t-tellurium, +0.8% uniaxial strain along [11-20]
functional: PBE+D3(BJ)
cell volume per atom: 32.2 Å^3/atom
experimental value: unstrained Te (P3121): volume = 33.99 Å³/atom (diffraction)

AsBiPd₂Sr in I4mm
functional: PET-MAD-S 1.6 (machine-learned potential)
cell volume per atom: 22.9 Å^3/atom